Simulation summary

orthorhombic InS (Pnnm), at 3 GPa | DFT-r2SCAN | calculated bandgap energy 0.67 eV; vs expt.: InS (Pnnm) at ambient pressure: band gap 1.9 eV (single crystal, 300 K, optical measurements)
Ti2NbVO8 (Pmmm) | DFT-r2SCAN | calculated bandgap energy 0.00 eV
Ge$_2$SSe (Pmn2$_1$) | rev-vdW-DF2 | calculated bandgap energy 0.79 eV; vs expt.: Ge2SSe (alloy, Pnma): band gap 1.38 eV (polarised absorption and photoreflectance)
sodium tin sulfide (Na$_4$SnS$_4$) (P$\bar{4}$2$_1$c), +2% uniaxial strain along [110], other dimensions held | DFT (LDA) | calculated bandgap energy 1.99 eV; vs expt.: unstrained Na4SnS4 (tetragonal, second modification): band gap 3.25 eV
intermetallic PtGa$_4$ (Fmmm) | DFT (LDA) (remark: doubtful: it relaxed to a cell whose proportions differ from the given one's by over 8%) | calculated bandgap energy 0.00 eV
hafnium tantalum silicide (HfTaSi$_2$) (P4/mmm) | DFT-PBEsol | calculated bandgap energy 0.00 eV
ZrO2 (C2/m) | AM05 | calculated bandgap energy 4.43 eV; vs expt.: ZrO2 (phase not stated): band gap 5.8 eV
orthorhombic KCNS | DFT-r2SCAN | calculated bandgap energy 4.51 eV
Na3AuO3 (P42/mnm) | PBE0 | calculated bandgap energy 4.46 eV
anatase-type SnO2 (I41/amd), -1.5% biaxial strain in the (100) plane | HSE06@PBE | calculated bandgap energy 3.45 eV; vs expt.: unstrained SnO2 (rutile, P42/mnm): band gap 3.8 eV (powder, UV-vis-NIR diffuse reflectance)
B2 NiAl (Pm$\bar{3}$m), +2% uniaxial strain along [111], other dimensions held | DFT-r2SCAN | calculated bandgap energy 0.00 eV; vs expt.: unstrained NiAl (CsCl structure, Pm-3m): band gap 0 eV (metallic, no gap)
tetragonal Sr2HfNbO6 (P4/mmm, #123), in the unit cell of Sr2TiNbO6 | DFT-PBEsol | calculated bandgap energy 0.00 eV
cadmium nickel oxide (CdNi$_2$O$_4$) (Fd$\bar{3}$m), no spin | DFT-HSE06 | calculated bandgap energy 0.00 eV
indium germanide (In$_3$Ge) (Fm$\bar{3}$m) | DFT-PBEsol | calculated bandgap energy 0.00 eV
orthorhombic LiMgN, -4.5% biaxial strain in the (100) plane | PBE0@PBE | calculated bandgap energy 3.96 eV; vs expt.: unstrained LiMgN (alloy, Fm-3m): band gap 3.3 eV
AgCl (Pm-3m) | GW (G0W0 from LDA) | calculated bandgap energy 1.93 eV; vs expt.: AgCl (rock-salt, Fm-3m): band gap 3.2 eV (300 K, indirect)